DFT results

| Crystal | Symmetry | Case | Theory | Remark | Volume per atom [Å^3/atom] | experiment |
|---|---|---|---|---|---|---|
| NbZrHfPb3O9 | P3m1, #156 | - | DFT (PBEsol) | - | 13.9 | - |
| KTaO3 | Pm-3m | - | PET-OMAD-S+D3(BJ) (machine-learned potential) | - | 12.5 | volume 12.69 Å³/atom (298 K, diffraction) |
| TiTaO4 | Cmmm | -3% uniaxial strain along [010] | CHGNet 0.3.0 (machine-learned potential) | - | 11.3 | - |
| cubic boron phosphide | - | - | DFT-LDA | - | 11.4 | volume 11.77 Å³/atom (diffraction) |
| CsSb2Se6 | Fd-3m, #227 | at 1.5 GPa | CHGNet 0.3.0 (machine-learned potential) | - | 32.1 | - |
| ScTiBi2O6 | Amm2, #38 | - | MACE-MPA-0 (machine-learned potential) | doubtful: it relaxed to a cell whose proportions differ from the given one's by over 8% | 14.8 | - |
| WTaO5 | Amm2, #38 | - | DFT (PBEsol) | - | 13.5 | - |
| body-centered cubic tungsten | - | - | DFT (PBE) | - | 16.2 | volume 15.85 Å³/atom (diffraction) |
| NbWSi4 | C2/m | - | CHGNet 0.3.0 (machine-learned potential) | - | 14.3 | - |
| ZnBeSTe | Cm, #8 | - | r2SCAN meta-GGA | - | 20.8 | - |
| Mo2Ta2CN3 | C2/m, #12 | - | DFT (PBEsol) | - | 10.2 | - |
| TiGeO4 | Cmmm, #65 | - | rSCAN | - | 9.9 | - |
| MoTiSi | P3m1, #156 | - | DFT (PBEsol) | - | 15.5 | - |
| W4S5Se3 | Pm | +3% biaxial strain in the (001) plane | PBE+D3(BJ) | - | 19.3 | - |
| gallium-II | I-43d, #220 | -1.6% uniaxial strain along [111] | DFT (PBEsol) | - | 17.8 | unstrained Ga (Cmcm): volume 18.68 Å³/atom (257 K, diffraction) |
| ordered Si0.5Ge0.5 | Imm2, #44 | - | GFN1-xTB (tight binding) | - | 23.1 | - |
| TiSi2O6 | C222, #21 | at 4 GPa | DFT (PBE) | - | 15.6 | - |
| ordered ZnS0.8Te0.2 | R3m, #160 | - | vdW-DF-cx | - | 21.1 | - |
| MgZnO2 | P3m1 | -1.5% uniaxial strain along [0001] | PET-OMat-S (machine-learned potential) | - | 12.2 | - |
| fluorite-type CuAl2 | - | -3% biaxial strain in the (001) plane | DFT-LDA | - | 14.8 | unstrained CuAl2 (I4/mcm): volume 14.96 Å³/atom (diffraction) |
| tetragonal perovskite barium titanate | - | - | SevenNet-0 (machine-learned potential) | - | 13.6 | volume 12.81 Å³/atom (298 K, diffraction) |
| ordered Zr0.5Ti0.5O2 | Pmma, #51 | -4.5% biaxial strain in the (001) plane | AM05 | - | 12.5 | - |
| ZrTa3C4 | C2/m | - | r2SCAN meta-GGA | - | 11.6 | - |
| stannite copper cadmium germanium selenide | - | -1.2% biaxial strain in the (001) plane | r2SCAN meta-GGA | - | 22.9 | - |
| InAsO4 (indium arsenate) | P3121, #152 | - | DFT (PBEsol) | - | 15.1 | - |
| Nb2Ta2C3Si | R3m, #160 | +1.5% uniaxial strain along [0001] | DFT-LDA | - | 12.4 | - |
| CuIn2Te4 | I-4 | - | MACE-MPA-0 (machine-learned potential) | - | 33.8 | - |
| PbCa3S | Pm-3m, #221 | at 1 GPa | PET-OMAD-S (machine-learned potential) | - | 28.7 | - |
| InAlN2 | P3m1 | +1.5% uniaxial strain along [0001] | DFT (PBEsol) | - | 13.0 | - |
| SnSi2CGe2 | Imm2, #44 | - | DFT (PBE) | - | 19.7 | - |
| In2NP | P3m1, #156 | -0.8% uniaxial strain along [1-100] | PBE+D3 | - | 20.7 | - |
| Ni5S8 | C2/m | -2% biaxial strain in the (001) plane | MACE-MPA-0 (machine-learned potential) | - | 15.5 | - |